With vdW-DF-cx, we obtain for Mg2GeSe4 [Pnma, orthorhombic] a formation enthalpy of -0.85 eV per atom. When ZnGeP2 (I-42d) is measured, the band gap is 2.2 eV. Calculations on chalcopyrite ZnGeP2 [I-42d, tetragonal] (based on the r2SCAN crystal structure) with r2SCAN's gap plus its shift to 300 K, by r2SCAN's harmonic phonons, and in part a learned potential's expansion of a structure that it relaxed and DFT didn't yield a computed band gap of 1.31 eV. When Rb2CuVS4 (Fddd) is measured, the volume is 26.55 Å³/atom (293 K, diffraction). Calculations on Rb2CuVS4 [Fddd, orthorhombic] with r2SCAN+D3 yield an atomic volume of 25.9 Å3/atom. In the lab, CoPt3 (Pm-3m) shows a C44 of 102 GPa (L12 ordered (Cu3Au type), single crystal, 300 K, inelastic neutron scattering). With vdW-DF3-opt2, we obtain for L12-ordered CoPt3 a C33 of 333 GPa, a C44 of 121 GPa and a C66 of 121 GPa. When KI (Fm-3m) is measured, the formation enthalpy is -327.9 kJ/mol (298 K). Calculations on NaCl-type KI with HSE06+D3 yield a formation enthalpy of -1.67 eV per atom. Experiment gives CdS (P63mc) a cohesive energy of 2.84 eV per atom (heats of formation). With diffusion Monte Carlo, we obtain for wurtzite CdS [P6_3mc, hexagonal] (r2SCAN+rVV10 optimized structure) a cohesive energy (Ec) of 2.74 eV per atom. As measured, Cs2Hg6S7 (P42nm) has a = 13.958, c = 4.159 Å (tetragonal). Calculations on Cs2Hg6S7 [P4_2nm, tetragonal] with optB86b-vdW yield a cell length a of 14.077 Å and a c of 4.191 Å. Experiment gives LiCoO2 (R-3m) a bulk modulus of 149 GPa (powder, high-pressure X-ray diffraction). With PET-MAD, Reuss's bound at 300 K, on a structure that the potential relaxed and DFT didn't, we obtain for layered LiCoO2 a K0 of 139 GPa. As measured, MnB4 (P21/c) has a bulk modulus of 254 GPa (monoclinic, Peierls-distorted, synchrotron powder X-ray diffraction in diamond anvil cell). With r2SCAN, Reuss's bound at 300 K, we obtain for MnB4 [P2_1/c, monoclinic] a K0 of 260 GPa. In the lab, ScCo2 (Fd-3m) shows a formation enthalpy of -97.5 kJ/mol (give or take 0.022, by direct synthesis calorimetry). With DFT (PBE), we obtain for C15 ScCo2 a formation enthalpy of -0.35 eV per atom. Experimentally, CuInS2 (I-42d) has a band gap of 1.55 eV (chalcopyrite). Calculations on roquesite (CuInS2) (based on the r2SCAN crystal structure) with r2SCANh yield a computed band gap of 1.02 eV. In experiments on BiNbO4 (Pnna), the volume is 13.83 Å³/atom (diffraction). Calculations on bismutocolumbite (BiNbO4) with r2SCANh yield an atomic volume of 13.9 Å3/atom. In experiments on BeI2 (I41/acd), the volume is 33.01 Å³/atom (diffraction). With r2SCAN meta-GGA, we obtain for β-BeI2 an atomic volume of 35.7 Å3/atom. In experiments on TiC (Fm-3m), the C44 is 175 GPa (NaCl structure). With PBE+D3, we obtain for rock-salt TiC [Fm-3m] a C33 of 564 GPa, a C44 of 175 GPa and a C66 of 175 GPa. With revPBE+D3, we obtain for skutterudite EuOs4Sb12 a formation enthalpy of -0.18 eV per atom. Measurements on YbFeO3 (Pnma) find a volume of 11.01 Å³/atom (diffraction). Calculations on orthoferrite YbFeO3 with RPBE yield an atomic volume of 11.5 Å3/atom. In experiments on SrB4O7 (Pmn21), the formation enthalpy is -3332.6 kJ/mol (orthorhombic, 298 K). Calculations on SrB4O7 [Pmn2_1, orthorhombic] with PET-MAD (a learned potential that was trained on r2SCAN), at its own relaxed structure and not DFT's yield a formation enthalpy of -2.84 eV per atom. Measurements on YFeO3 (Pnma) find a volume of 11.19 Å³/atom (diffraction). Calculations on orthoferrite YFeO3 with HSEsol yield an atomic volume of 10.9 Å3/atom. Calculations on Pt2B [P6_3/mmc, hexagonal] with revPBE yield a cell length a of 2.954 Å and a c of 10.454 Å. Experiment gives Ca(OH)2 (P-3m1) a highest zone-centre phonon of 3640 cm⁻¹ (portlandite, powder, FTIR transmittance in KBr pellet). Calculations on portlandite Ca(OH)2 with BLYP (remark: without LO-TO splitting) yield a highest optical phonon frequency at Γ of 3694 cm^-1. Measurements on IrSe2 (Pnma) find a = 20.94, b = 3.74, c = 5.93 Å (diffraction, on the paper's own axes). With DFT (PBEsol), we obtain for IrSe2 [Pnma, orthorhombic] a cell length a of 20.910 Å, a b of 3.759 Å and a c of 5.927 Å. In the lab, YCd4O(BO3)3 (Cm) shows a volume of 11.94 Å³/atom (293 K, diffraction). Calculations on YCd4O(BO3)3 [Cm] with BLYP yield an atomic volume of 12.8 Å3/atom. Calculations on KBaB5O9 [P2_1/c, monoclinic] (based on the r2SCAN crystal structure) with r2SCANh yield a computed lowest direct bandgap of 6.51 eV. Calculations on EuZnGeS4 [Fddd, orthorhombic] with r2SCAN0 yield a net magnetization of 0.50 μ_B/atom. Measurements on Th3N4 (R-3m) find a volume of 16.94 Å³/atom (diffraction). Calculations on Th3N4 [R-3m] with rev-vdW-DF2 yield an atomic volume of 16.8 Å3/atom. Experimentally, RuO2 (P42/mnm) has a volume of 10.46 Å³/atom (diffraction). Calculations on rutile-type RuO2 with MACE-MPA-0 (a learned potential that was trained on PBE), at its own relaxed structure and not DFT's yield an atomic volume of 11.0 Å3/atom. Experimentally, CuGaSe2 (I-42d) has an electronic permittivity of 7.3 (298 K, from refractive index squared). Calculations on chalcopyrite CuGaSe2 with HSE06 hybrid DFT yield an electronic part of the relative permittivity (εel) of 7.61. Calculations on Fe2B2O5 [P-1, triclinic] with PBE+U yield a formation enthalpy of -2.21 eV per atom. With PBE0, we obtain for pyrochlore Yb2Ti2O7 a computed band gap of 4.96 eV. Measurements on RbF (Fm-3m) find a highest zone-centre phonon of 156 cm⁻¹ (far-infrared reflection). With B3LYP, we obtain for rock-salt RbF [Fm-3m] (remark: without LO-TO splitting) a highest optical phonon frequency at Γ of 138 cm^-1. Calculations on OsGe2 [C2/m] with HSE06 hybrid DFT yield a formation enthalpy of -0.17 eV per atom. In experiments on Sc5Si3 (P63/mcm), a = 7.861, c = 5.812 Å (cell quoted from ICSD entry 23932). With revPBE, we obtain for Sc5Si3 [P6_3/mcm, hexagonal] a cell length a of 7.940 Å and a c of 5.873 Å.